CaCuAs in P63/mmc by r2SCAN meta-GGA -> unit cell dimension a 4.162 Å, unit-cell edge length c 7.962 Å, calculated density 4.965 g/cm3, nearest-neighbor distance averaged over all atoms 2.642 Å, shortest Cu–X distance (X any atom) 2.403 Å [experiment: a = 4.184 Å (X-ray diffraction)]
HgMgTe₄Zn₂ in C2 by GGA-PBEsol -> ΔE relative to the I4̄2m configuration -6.388 meV/atom
ordered In₀.₅Al₀.₅S in Cm by r2SCAN meta-GGA -> m_h* (harmonic average over directions) 0.363 m0
ScTaZn4 in P63mc by HISS -> calculated band gap 0.00 eV
HfPtS₈Sn₂ in C2/m by GGA-PBEsol (remark: doubtful) -> m_h* (harmonic average over directions) 0.926 m0
zinc-blende CdS by mTASK -> m_h* (harmonic average over directions) 0.443 m0 [experiment: CdS (wurtzite, P63mc): hole mass 0.8 m_e]
TiCu2Pt in P4/mmm by GGA-PBEsol -> calculated density 11.43 g/cm3, nearest-neighbor distance averaged over all atoms 2.607 Å, unit cell dimension a 3.687 Å, unit-cell edge length c 3.956 Å, ⟨d⟩ from the Cu site to its 12 NNs 2.671 Å
Ba₃Se₄Zn in R3̄c, -0.8% strain applied along the [0001] axis by evGW@r2SCAN -> calculated minimum vertical band gap 3.222 eV, median energy of optical transitions 7.027 eV
CoCuF₄ in Immm by GGA-PBEsol -> volume 11.3 A^3/atom
CO₂ in P4₂/mnm, 1 GPa by HSE06+D3 (remark: doubtful: two programs disagree under rVV10) -> unit cell dimension a 4.187 Å, relative change in volume ΔV/V_0 -9.245 %
Al₂C₄Ti₃W₃ in P3m1, ε = +1.6% along [0001], all other strain components zero by DFT-LDA -> electronic DOS in a window of about ±0.4 eV centered on the Fermi energy 0.383 states/eV per atom, strain energy E_s 3.656 meV/atom, axial stress under uniaxial loading (tensile positive) 6.128 GPa
SbSc₄Te₃ in Pmmm by HSE06 hybrid DFT -> electronic DOS in a window of about ±0.4 eV centered on the Fermi energy 0.494 states/eV per atom